Crystal	Symmetry	Case	Method	Result	experimental value
MgFePt2	P4/mmm	-	r²SCAN	lattice constant a 2.853 Å; lattice constant c 7.234 Å; density 13.27 g/cm³; mean distance to the nearest neighbour 2.682 Å; shortest distance from Mg to its first shell of neighbours 2.765 Å; longest distance from Mg to its first shell of neighbours 2.853 Å	-
NiAs-type AlAs	P6_3/mmc, no. 194	biaxially strained by +1.2% in the (0001) plane	optB88-vdW	computed band gap 0.00 eV	unstrained AlAs (zinc blende, F-43m): band gap 2.2 eV (300 K)
cubic Cu2S	Pn-3m, no. 224	-	optB88-vdW	computed band gap 1.72 eV	Cu2S (phase not stated): band gap 1.2 eV (0 K)
monoclinic LaY2F3At6	Cm, no. 8	-	HSE06+D3(BJ)	volume 29.1 Å³ per atom	-
tetragonal ZnAl2Se4	P-42m, no. 111	under uniaxial strain of -0.75% in the [110] direction	EV93	computed band gap 2.64 eV	unstrained ZnAl2Se4 (I-4): band gap 3.52 eV (13 K, optical energy gap)
YZr4O9	P1	-	PET-OMat-S (machine-learned potential)	lowest optical phonon at the zone centre (negative if imaginary) 96.38 cm⁻¹	-
CaZrP2O8	C2/m	on the lattice of SrZrP2O8	GGA-PBEsol	static dielectric constant 17.6	-
triclinic Lu3AgO6	P-1, no. 2	-	GGA-PBEsol	computed band gap 0.83 eV	-